DFT results

| Formula | Space group | Case | Method | Remark | Result | experiment |
|---|---|---|---|---|---|---|
| Mg$_3$MnTe$_4$ | P-4m2, No. 115 | neutral H at an interstitial site (H$_{\mathrm{i}}$), 32-atom host supercell | HSE06 | - | calculated largest spacing between adjacent energy levels near the Fermi level 2.200 eV; calculated energy gap between occupied and unoccupied states 2.200 eV; net spin magnetic moment per cell 1 Bohr magnetons; highest spin moment of any atom 4.346 Bohr magnetons | - |
| LuO$_8$ScTa$_2$ | P2, No. 3 | W substitutional on Ta (WTa) (site 1 of 2), 1 out of 4 | PBE | - | calculated largest spacing between adjacent energy levels near the Fermi level 3.123 eV; calculated energy gap between occupied and unoccupied states 0.158 eV | - |
| hexagonal ILiO$_3$ | - | - | HSE06 | - | calculated largest spacing between adjacent energy levels near the Fermi level 5.003 eV; calculated energy gap between occupied and unoccupied states 5.003 eV | band gap = 4.0 eV (298 K) |
| In$_2$N$_7$Sc$_5$ | C2/m, No. 12 | C substitutional on N (CN) (next to 6 Sc), 1 out of 14 | r2SCAN | - | calculated largest spacing between adjacent energy levels near the Fermi level 0.854 eV; calculated energy gap between occupied and unoccupied states 0.000 eV | - |
| As$_2$O$_8$Sr$_3$ | R-3m, No. 166 | neutral O monovacancy (VO) (3-fold site), 52-atom host supercell | PBEsol | - | calculated largest spacing between adjacent energy levels near the Fermi level 3.299 eV; calculated energy gap between occupied and unoccupied states 3.299 eV | - |
| LiNaS$_2$ | P3m1, No. 156 | neutral Li monovacancy (VLi) (site 3 of 4), 48-atom host supercell | PBE | - | calculated largest spacing between adjacent energy levels near the Fermi level 0.965 eV; calculated energy gap between occupied and unoccupied states 0.000 eV | - |
| Sc2MgO4 | Fd-3m | - | r2SCAN | - | calculated largest spacing between adjacent energy levels near the Fermi level 4.479 eV; calculated energy gap between occupied and unoccupied states 4.479 eV | - |
| Al5P2As2Sb | Imm2 | - | HSE06 | - | calculated largest spacing between adjacent energy levels near the Fermi level 1.572 eV; calculated energy gap between occupied and unoccupied states 1.572 eV | - |
| SnSi4C5 | R3m | neutral Sn vacancy, 40-atom cell | LDA | doubtful: the moment doesn't fit the electron count, so bands are partly filled on this k-mesh | calculated largest spacing between adjacent energy levels near the Fermi level 0.411 eV; calculated energy gap between occupied and unoccupied states 0.000 eV | - |
| InGa5N6 | P3m1 | - | PBEsol | - | calculated largest spacing between adjacent energy levels near the Fermi level 0.787 eV; calculated energy gap between occupied and unoccupied states 0.787 eV | - |
| BaO$_9$Sr$_2$Ti$_3$ | P4/mmm, No. 123 | neutral O self-interstitial (O$_{\mathrm{i}}$), 30-atom host supercell | PBE | - | calculated largest spacing between adjacent energy levels near the Fermi level 1.308 eV; calculated energy gap between occupied and unoccupied states 1.308 eV | - |
| SSeZn$_2$ | R3m, No. 160 | - | r2SCAN | - | calculated largest spacing between adjacent energy levels near the Fermi level 2.043 eV; calculated energy gap between occupied and unoccupied states 2.043 eV | - |
| Ge$_2$Si | P3m1, No. 156 | - | HSE06 | - | calculated largest spacing between adjacent energy levels near the Fermi level 1.095 eV; calculated energy gap between occupied and unoccupied states 1.095 eV | - |
| Mg2CdSe2S | Cmc21 | As substituting for Se, 8.33% As | r2SCAN+rVV10 | - | calculated largest spacing between adjacent energy levels near the Fermi level 1.535 eV; calculated energy gap between occupied and unoccupied states 0.684 eV | - |
| Ge$_2$N$_8$SiSn$_3$ | Pm, No. 6 | C substitutional on N (CN) (site 3 of 8), doped with 12.5% carbon | HSE06@PBE | - | calculated largest spacing between adjacent energy levels near the Fermi level 1.270 eV; calculated energy gap between occupied and unoccupied states 1.270 eV; net spin magnetic moment per cell 1 Bohr magnetons; highest spin moment of any atom 0.242 Bohr magnetons | - |
| C$_4$HfSn$_3$ | P-43m, No. 215 | - | HSE06@PBE | - | calculated largest spacing between adjacent energy levels near the Fermi level 2.706 eV; calculated energy gap between occupied and unoccupied states 2.706 eV | - |
| MgO$_3$Zn$_2$ | Pmm2, No. 25 | - | PBEsol+D3(BJ) | - | calculated largest spacing between adjacent energy levels near the Fermi level 1.273 eV; calculated energy gap between occupied and unoccupied states 1.273 eV | MgO3Zn2 (alloy, P63mc): band gap = 3.99 eV (film, optical transmission) |
| Cd$_4$S$_3$Se | P3m1, No. 156 | neutral antisite Se on the S sublattice (SeS) (site 2 of 3), 32-atom host supercell | HSE06@PBE | - | calculated largest spacing between adjacent energy levels near the Fermi level 1.699 eV; calculated energy gap between occupied and unoccupied states 1.699 eV | - |
| Sr3AsBr3 | #221 | - | PBE0@PBE | - | calculated largest spacing between adjacent energy levels near the Fermi level 3.046 eV; calculated energy gap between occupied and unoccupied states 3.046 eV | - |
| AlPS$_4$ | P222, No. 16 | - | HSE06@PBE | - | calculated largest spacing between adjacent energy levels near the Fermi level 3.620 eV; calculated energy gap between occupied and unoccupied states 3.620 eV | - |
| Cd$_2$MgO$_6$Zn$_3$ | Cm, No. 8 | Sn substitutional on Cd (SnCd) (site 2 of 2), 1 out of 6 | PBE | - | calculated largest spacing between adjacent energy levels near the Fermi level 0.327 eV; calculated energy gap between occupied and unoccupied states 0.327 eV | - |
| Na2Zn2O3 | P43212 | Cl substituting for O (4-fold site), 1 in 12 | PBEsol+D3(BJ) | - | calculated largest spacing between adjacent energy levels near the Fermi level 1.271 eV; calculated energy gap between occupied and unoccupied states 0.000 eV | - |
| massicot (OPb) | - | In substitutional on Pb (InPb), 1 out of 16 | HSE06 | doubtful | calculated largest spacing between adjacent energy levels near the Fermi level 1.401 eV | undoped OPb (β-OPb massicot, orthorhombic, Pbcm): band gap = 2.7 eV |
| Al$_4$NP$_3$ | P-43m, No. 215 | Se substitutional on P (SeP), 1 out of 12 | LDA | - | calculated largest spacing between adjacent energy levels near the Fermi level 0.464 eV; calculated energy gap between occupied and unoccupied states 0.000 eV | - |